First-principles data

## AgZnInSe3 (space group Cm, monoclinic)
HSE06 results
theoretical maximum gap around the Fermi energy: 0.920 eV
theoretical gap between the highest occupied and lowest unoccupied levels: 0.920 eV

## CsRbAg2HfSe4 (space group P2, monoclinic)
HSE06 results
theoretical maximum gap around the Fermi energy: 2.586 eV
theoretical gap between the highest occupied and lowest unoccupied levels: 2.586 eV

## rhombohedral Ba2BiTaO6
SG4 results
theoretical maximum gap around the Fermi energy: 2.506 eV
theoretical gap between the highest occupied and lowest unoccupied levels: 2.506 eV
lab value: Ba2BiTaO6 (R-3): band gap 3.2 eV (film, 40 nm, optical absorption)

## chalcopyrite copper gallium diselenide (space group I-42d, tetragonal)
M06-HF results
theoretical maximum gap around the Fermi energy: 7.027 eV
theoretical gap between the highest occupied and lowest unoccupied levels: 7.027 eV
lab value: band gap 1.68 eV (bulk)

## tricalcium silicate (space group P6_3mc, hexagonal), point defect Ge_{Si}, substitution level 1/4
DSH results
theoretical maximum gap around the Fermi energy: 6.026 eV
theoretical gap between the highest occupied and lowest unoccupied levels: 6.026 eV

## ordered CuGaS0.5Te1.5 (space group C2, monoclinic)
HSE06 results
theoretical maximum gap around the Fermi energy: 1.460 eV
theoretical gap between the highest occupied and lowest unoccupied levels: 1.460 eV

## normal spinel magnesium aluminate, point defect Cu_{Mg}, with 25% copper
HSE06 results
remark: doubtful: the cells may differ in a second way, such as a distortion that only some of them made, so their differences needn't come from the stated change
theoretical maximum gap around the Fermi energy: 3.151 eV
theoretical gap between the highest occupied and lowest unoccupied levels: 3.151 eV

## Sb2AsS2 (space group C2/m)
r²SCANh+SOC results
theoretical maximum gap around the Fermi energy: 0.722 eV
theoretical gap between the highest occupied and lowest unoccupied levels: 0.722 eV

## In5AlP2As4 (space group P1, triclinic)
HSE06 results
theoretical maximum gap around the Fermi energy: 1.016 eV
theoretical gap between the highest occupied and lowest unoccupied levels: 1.016 eV

## β′-molybdenum trioxide
r²SCAN+rVV10 results
theoretical maximum gap around the Fermi energy: 1.936 eV
theoretical gap between the highest occupied and lowest unoccupied levels: 1.936 eV
lab value: MoO3 (orthorhombic alpha-MoO3, Pnma): band gap 3.2 eV

## Cu2ZnGeS2Se2 (space group Fmm2, orthorhombic), point defect Ga_{Ge}, with 20% gallium
r2SCAN results
theoretical maximum gap around the Fermi energy: 0.474 eV
theoretical gap between the highest occupied and lowest unoccupied levels: 0.000 eV
lab value: Cu2ZnGeS2Se2 (alloy, I-4): band gap 1.69 eV (film, external quantum efficiency edge)

## ordered SnSe1.5Te0.5 (space group Pm, monoclinic)
HSEsol results
theoretical maximum gap around the Fermi energy: 0.330 eV
theoretical gap between the highest occupied and lowest unoccupied levels: 0.330 eV

## dicalcium aluminate (space group Fmmm, orthorhombic)
RS-DDH results
theoretical maximum gap around the Fermi energy: 6.448 eV
theoretical gap between the highest occupied and lowest unoccupied levels: 6.448 eV

## germanium disulfide (space group P4_2/nmc, tetragonal), point defect In_{Ge}, substitution level 1/18
r²SCAN+D3(BJ) results
theoretical maximum gap around the Fermi energy: 1.460 eV
theoretical gap between the highest occupied and lowest unoccupied levels: 0.000 eV
lab value: undoped GeS2 (amorphous): optical gap 3.07 eV (298 K, Tauc gap)

## α-silicon nitride, point defect Re_{Si} (site 1 of 2), substitution level 1/12
r²SCAN+D3(BJ)-ATM results
remark: doubtful
theoretical maximum gap around the Fermi energy: 1.546 eV
lab value: undoped Si3N4 (P31c): optical gap 5.6 eV (powder, diffuse reflectance edge)

## ordered Cd0.5Zn0.5S (space group F-43m, cubic), neutral point defect v_{S} (next to 4 Cd), cell size N_atoms = 32
PBEsol results
theoretical maximum gap around the Fermi energy: 1.808 eV
theoretical gap between the highest occupied and lowest unoccupied levels: 1.808 eV

## SnGeSSe3 (space group P3m1)
B3PW91 results
theoretical maximum gap around the Fermi energy: 1.042 eV
theoretical gap between the highest occupied and lowest unoccupied levels: 1.042 eV

## h-yttrium indium oxide, point defect Tl_{In}, substitution level 1/6
HSE06 results
theoretical maximum gap around the Fermi energy: 3.238 eV
theoretical gap between the highest occupied and lowest unoccupied levels: 3.238 eV
lab value: undoped YInO3 (P63cm): band gap 3.8 eV (powder, diffuse reflectance edge)

## scandium oxyfluoride (space group Pnma, orthorhombic)
TM results
theoretical maximum gap around the Fermi energy: 5.058 eV
theoretical gap between the highest occupied and lowest unoccupied levels: 5.058 eV

## In2GaAl3P6 (space group Pm), Sn substituting for In (site 2 of 2), 1 in 4
HSE06 results
theoretical maximum gap around the Fermi energy: 1.588 eV
theoretical gap between the highest occupied and lowest unoccupied levels: 0.000 eV

## ordered Sc0.625In0.375N (space group Amm2, orthorhombic), neutral point defect v_{Sc} (site 3 of 3), cell size N_atoms = 32
HSE06 results
remark: doubtful: the cells may be in different spin or electronic states, so their differences needn't come from the stated change
theoretical maximum gap around the Fermi energy: 2.006 eV
net spin magnetic moment per cell: 3 μB
largest single-site spin moment (m_max): 0.318 μB

## AgGa2AsSe2 (space group I-4m2, tetragonal), point defect Ge_{Ga}, substitution level 1/10
r²SCAN+D3(BJ) results
theoretical maximum gap around the Fermi energy: 0.394 eV
theoretical gap between the highest occupied and lowest unoccupied levels: 0.000 eV

## M'-YTaO4 (space group P2/c), V substituting for Ta, 1 in 4
HSE06 results
theoretical maximum gap around the Fermi energy: 4.143 eV
theoretical gap between the highest occupied and lowest unoccupied levels: 4.143 eV
lab value: undoped YTaO4 (P2/c): band gap 5.1 eV (powder, absorption edge and luminescence excitation)

## Rb2NaInI4 (space group P2/m, monoclinic)
PBEsol results
theoretical maximum gap around the Fermi energy: 2.592 eV
theoretical gap between the highest occupied and lowest unoccupied levels: 2.592 eV